According to PBEsol, NaFeO2 [C2/m] (+1% biaxial strain in the (001) plane) has a lattice parameter along the a axis of 5.383 Å, a lattice constant c of 5.568 Å, a density of 4.366 g/cm³ and a (001) out-of-plane strain of -0.605 %. When unstrained NaFeO2 (phase not stated) is measured, the density is 4.05 g/cm³.
According to r²SCAN, BaGa$_{2}$H$_{2}$ [P$\bar{3}$m1] has a lattice parameter along the a axis of 4.514 Å, a lattice constant c of 4.958 Å and a density of 5.293 g/cm³. In the lab, it shows a = 4.529, c = 4.899 Å.
According to PBE+U, PbFeMoO$_{5}$ [P$\bar{1}$] has a lattice parameter along the a axis of 5.967 Å, a lattice parameter b of 7.093 Å and a lattice constant c of 8.173 Å.
According to PBEsol, Pb$_{2}$TiNbO$_{6}$ [Pmm2] has a lattice parameter along the a axis of 3.988 Å, a lattice parameter b of 7.971 Å, a lattice constant c of 3.987 Å, a density of 8.530 g/cm³ and a nearest-neighbor distance averaged over all atoms of 2.099 Å.
According to PBEsol, Cd$_{2}$HfZrO$_{6}$ [P4/mmm] (at a pressure of 10 GPa) has a lattice parameter along the a axis of 5.658 Å, a lattice constant c of 4.001 Å, a density of 7.657 g/cm³, a nearest-neighbor distance averaged over all atoms of 2.162 Å and a mean distance between the cadmium site and the 12 closest atoms of 2.829 Å.
According to PBE+U, Er4EuRh6Sn18 [F-43m] has a lattice parameter along the a axis of 14.01 Å.
At the PBEsol level, Sn$_{2}$Si$_{3}$Ge$_{5}$ [I$\bar{4}$m2] ((001) in-plane biaxial strain of +1.2%) shows a lattice parameter along the a axis of 4.119 Å, a lattice constant c of 28.56 Å, a density of 4.693 g/cm³, a nearest-neighbor distance averaged over all atoms of 2.475 Å, a smallest first-neighbour distance of silicon of 2.441 Å and a maximum distance from Si to its first-shell neighbors of 2.450 Å.
At the PBEsol level, Tl$_{2}$CdGeTe$_{4}$ [I$\bar{4}$2m] (uniaxial strain ∥ [001]: -1%) shows a lattice parameter along the a axis of 8.344 Å, a lattice constant c of 6.906 Å, a density of 7.626 g/cm³, a nearest-neighbor distance averaged over all atoms of 2.858 Å, a smallest first-neighbour distance of germanium of 2.629 Å and a maximum distance from Ge to its first-shell neighbors of 2.629 Å. When unstrained Tl2CdGeTe4 (I-42m) is measured, a = 8.383 Å.